{"compound": "hexagonal delafossite copper scandium oxide", "system": "temperature: 300", "method": "DFT (r2SCAN)", "lattice thermal conductivity along the most conductive direction at 300 K (BTE, r2SCAN) [W/(m K)]": 33.94, "average LTC at 300 K excluding isotope scattering, from r2SCAN Boltzmann transport calculations [W/(m K)]": 25.88, "relative weight of four-phonon processes in the scattering of heat-conducting phonons at 300 K (r2SCAN Boltzmann transport) [%]": 11.5, "phonon mean free path at 50% cumulative lattice thermal conductivity at 300 K (BTE, r2SCAN) [nm]": 102.7, "c-axis lattice thermal conductivity at 300 K from the Boltzmann transport equation with r2SCAN [W/(m K)]": 33.94}
{"compound": "Li6NiV2O6F3", "space_group": "P-31m", "method": "r2SCAN+U", "theoretical density [g/cm^3]": 3.82, "E_compound − E_competing phases [meV/atom]": 36}
{"compound": "Co2NiPt", "space_group": "P42/mmc", "system": "(110) surface", "method": "DFT (r2SCAN)", "E_vac − EF [eV]": 4.56}
{"compound": "BaCu2TiTe4", "space_group": "P3121", "method": "DFT (r2SCAN)", "net magnetization [μ_B/atom]": 0.00}
{"compound": "In2LiPb", "space_group": "P4/mmm, #123", "system": "(001) facet", "method": "DFT (r2SCAN)", "surface energy per unit area [J/m²]": 0.43}
{"compound": "GaNO2Si", "space_group": "C2/m, #12", "method": "hybrid DFT (HSE06)", "calculated min. direct gap [eV]": 5.23}
{"compound": "BaBO3", "space_group": "Pnma", "method": "r2SCAN, quasi-harmonic to first order", "average linear CTE at 300 K (r2SCAN) [×10⁻⁶ K⁻¹]": 10.8, "mean αL (r²SCAN, 300–1000 K) [×10⁻⁶ K⁻¹]": 11.6, "thermodynamic Gruneisen parameter γth at T = 300 K from the r2SCAN meta-GGA": 0.87, "isochoric temperature derivative of pressure at 300 K from r2SCAN [MPa/K]": 1.66}
{"compound": "ErLuTe2", "space_group": "R-3m, #166", "method": "DFT (r2SCAN)", "volume per atom [A^3/atom]": 27.8}
{"compound": "nickel(II) orthosilicate spinel", "system": "temperature: 300", "method": "Boltzmann equation in PET-OMat, on a structure that the potential relaxed and DFT didn't", "avg. phonon linewidth/frequency (300 K, BTE, ML potential) [%]": 1.08, "relative weight of the Wigner coherence term in κ_lat at 300 K (BTE with an ML interatomic potential) [%]": 1.90, "4ph share of the total scattering rate of heat-carrying phonons at 300 K (phonon BTE with an ML potential) [%]": 3.3, "phonon MFP at 50% of cumulative κL at 300 K from the Boltzmann transport equation with an MLIP [nm]": 92.9}
{"compound": "Tl3AsTe3", "space_group": "P213", "method": "r2SCAN+rVV10", "volume per atom [A^3/atom]": 33.4}
{"compound": "BeMgS2", "space_group": "I-42d, #122", "system": "temperature: 300", "method": "r2SCAN+rVV10", "lattice thermal conductivity along the most conductive direction at 300 K (BTE, r2SCAN) [W/(m K)]": 25.50, "average LTC at 300 K excluding isotope scattering, from r2SCAN Boltzmann transport calculations [W/(m K)]": 24.98, "relative weight of four-phonon processes in the scattering of heat-conducting phonons at 300 K (r2SCAN Boltzmann transport) [%]": 5.7, "phonon mean free path at 50% cumulative lattice thermal conductivity at 300 K (BTE, r2SCAN) [nm]": 94.0, "r2SCAN-BTE κl ∥ a at 300 K [W/(m K)]": 25.50, "r2SCAN lattice thermal conductivity κL in the b direction at 300 K from the phonon Boltzmann equation [W/(m K)]": 25.50}
{"compound": "B2C2HfTi2", "space_group": "R-3m, #166", "method": "DFT (r2SCAN)", "modulus of rigidity [GPa]": 215, "Young's modulus [GPa]": 501}
{"compound": "Fe2Al2SiTe2", "space_group": "C2/m", "method": "r2SCAN+DMFT at 600 K with no U on the anions and a fixed double counting", "visible light transmittance of a 10 nm metal film (DMFT) [%]": 57, "Eg from paramagnetic DMFT optics [eV]": 0.0, "DMFT optical conductivity integrated up to 0.5 eV, normalized to the band-structure value [%]": 74, "optical absorption coefficient α at λ = 5000 nm (DMFT) [per μm]": 21.1, "DMFT reflectance at 5000 nm [%]": 74, "α_sol (flat surface, DMFT) [%]": 66}
{"compound": "AgLaO2", "space_group": "P2/c, #13", "method": "hybrid DFT (HSE06)", "heat of formation [eV per atom]": -2.23}
{"compound": "HgMg13Si7", "space_group": "R3, #146", "system": "temperature: 300, bands: hse06, carriers: holes, doping: 19", "method": "strained cells' stresses (r2SCAN)", "P-wave modulus (AMSET input) [GPa]": 123}
{"compound": "Rb6BaSnNb6O21", "space_group": "R3", "method": "DFT (r2SCAN)", "ε(0)": 35.9}
{"compound": "Mn3Al4Ge2", "space_group": "C2", "system": "double counting: fixed, bands: r2scan, kelvin: 600", "method": "r2SCAN+DMFT at 600 K with a fixed double counting, paramagnetic, with an assumed rate for phonons", "ρ(T = 600 K) calculated within DMFT [uOhm cm]": 421}
{"compound": "CdMgS2", "space_group": "Pmc21, #26", "system": "temperature: 300", "method": "Boltzmann equation in PET-MAD, on a structure that the potential relaxed and DFT didn't", "mean lattice thermal conductivity κL at 300 K (BTE, machine learning potential) [W/(m K)]": 7.02, "BTE-calculated κ_latt in the direction of easiest heat flow at 300 K (ML interatomic potential) [W/(m K)]": 9.27, "lowest principal lattice thermal conductivity (LTC) at 300 K from a phonon BTE calculation with a machine learning potential (MLP) [W/(m K)]": 3.70, "lattice thermal conductivity anisotropy ratio κ_max/κ_min at 300 K (BTE, machine-learned potential)": 2.51, "direction-averaged LTC in the isotopically pure limit at 300 K (MLP-based phonon BTE) [W/(m K)]": 7.28, "avg. phonon linewidth/frequency (300 K, BTE, ML potential) [%]": 1.01}
{"compound": "K3Na3MgMn12Ga4As12Te4", "space_group": "P-3m1", "system": "(10-11) surface", "method": "DFT (r2SCAN)", "surface energy per unit area [J/m²]": 0.62}
{"compound": "F5NaNi", "space_group": "P212121, #19", "system": "(111) facet, no spin", "method": "DFT (r2SCAN)", "remark": "perhaps lowered by a distortion", "surface energy per unit area [J/m²]": 0.41}
{"compound": "RuSSb2", "space_group": "P21/c, #14", "method": "DFT (r2SCAN)", "net magnetization [μ_B/atom]": 0.00}
{"compound": "FeAsO4 (ferric arsenate)", "space_group": "P2/c, #13", "experiment": "FeAsO4 (P21/c): volume = 12.36 Å³/atom (diffraction)", "method": "r2SCAN+U", "volume per atom [A^3/atom]": 9.7}
{"compound": "K2InGaSn4", "space_group": "Cc", "system": "temperature: 300", "method": "derived from AMSET without the carriers' screening of phonons (r2SCAN's bands fitted to HSE06's, with spin-orbit coupling), and from the phonons' Boltzmann equation (r2SCAN+rVV10)", "maximum n-type thermoelectric figure of merit at 900 K (κL scaled from 300 K)": 4.78}
{"compound": "Hf7TaNi4", "space_group": "Imma", "method": "DFT (r2SCAN)", "theoretical density [g/cm^3]": 13.01, "cohesive energy (E_coh) [eV per atom]": 6.19, "total density of states (TDOS) at EF [per eV per atom]": 0.864}